First-principles data

At the DFT-LDA level, 2H-TaS2 shows an average DOS within approximately ±0.2 eV of the Fermi level of 0.758 states/eV per atom.
According to optB86b-vdW, delta-SnAu (shear strain of +4.5% between the [0001] and [11-20] directions) has an average DOS within approximately ±0.2 eV of the Fermi level of 0.338 states/eV per atom, a mean magnitude of the group velocity on the Fermi surface of 11.12 10⁵ m/s, a strain energy per atom of 3.657 meV per atom and a τ_shear of 1.165 GPa.
According to GGA-PBEsol, GaMn2Si [Pmn21] (non-spin-polarized) has an average DOS within approximately ±0.2 eV of the Fermi level of 1.441 states/eV per atom.
According to SCAN, Tl [P63/mmc] has an average DOS within approximately ±0.2 eV of the Fermi level of 0.404 states/eV per atom.
At the GFN1-xTB (tight binding) level, B2NAs [C2/m] (-3% (001) biaxial strain) shows an average DOS within approximately ±0.2 eV of the Fermi level of 0.087 states/eV per atom, a strain energy per atom of 17.51 meV per atom and an average in-plane normal stress (+ tensile, − compressive) of -9.663 GPa.
At the PBEsol+D3(BJ)-ATM+SOC level, TaBiSe4 [Cmmm] shows an average DOS within approximately ±0.2 eV of the Fermi level of 0.246 states/eV per atom.
According to GGA-PBE, HfN [Fm-3m] (using the TiN cell parameters) has an average DOS within approximately ±0.2 eV of the Fermi level of 0.246 states/eV per atom and a mean magnitude of the group velocity on the Fermi surface of 12.79 10⁵ m/s.
At the GGA-PBEsol level, NiCoSi [Amm2] (using the PtNiSi cell parameters) shows an average DOS within approximately ±0.2 eV of the Fermi level of 0.969 states/eV per atom, a spin polarisation in the vicinity of the Fermi level of -56.83 % and a maximum spin magnetic moment on a single atom of 1.339 μ_B.
According to GGA-PBE, Bi2O2Te [I4/mmm] has an average DOS within approximately ±0.2 eV of the Fermi level of 0.038 states/eV per atom.
At the GGA-PBEsol level, Ru2Rh [P-3m1] shows an average DOS within approximately ±0.2 eV of the Fermi level of 1.083 states/eV per atom and a mean magnitude of the group velocity on the Fermi surface of 5.219 10⁵ m/s.
At the DFT-LDA level, rutile CrO2 shows an average DOS within approximately ±0.2 eV of the Fermi level of 0.286 states/eV per atom, a spin polarisation in the vicinity of the Fermi level of 98.90 % and a maximum spin magnetic moment on a single atom of 1.682 μ_B.
At the GGA-PBE level, LiEuO2 [R-3m] shows an average DOS within approximately ±0.2 eV of the Fermi level of 0.999 states/eV per atom, a mean magnitude of the group velocity on the Fermi surface of 0.832 10⁵ m/s, a spin polarisation in the vicinity of the Fermi level of 100 % and a maximum spin magnetic moment on a single atom of 6.030 μ_B.
At the r²SCAN level, Ru (+3% (10-10) biaxial strain) shows an average DOS within approximately ±0.2 eV of the Fermi level of 0.834 states/eV per atom, a mean magnitude of the group velocity on the Fermi surface of 6.571 10⁵ m/s, a strain energy per atom of 48.54 meV per atom and an average in-plane normal stress (+ tensile, − compressive) of 18.45 GPa.
According to RPBE, Fe3Sn [P63/mmc] (spins alternating (0001) planes) has an average DOS within approximately ±0.2 eV of the Fermi level of 0.865 states/eV per atom and a maximum spin magnetic moment on a single atom of 2.184 μ_B. As measured, Fe3Sn (P63/mmc) has an ordered moment of 2.27 μB (single crystal, for Fe, 2 K, SQUID saturation magnetisation per Fe).
According to GGA-PBEsol, Ga4N2PAs [Pm] has an average DOS within approximately ±0.2 eV of the Fermi level of 0.108 states/eV per atom.
At the r2SCAN+rVV10 level, WTiTe4 [P-6m2] (using the NbWTe4 cell parameters) shows an average DOS within approximately ±0.2 eV of the Fermi level of 0.240 states/eV per atom.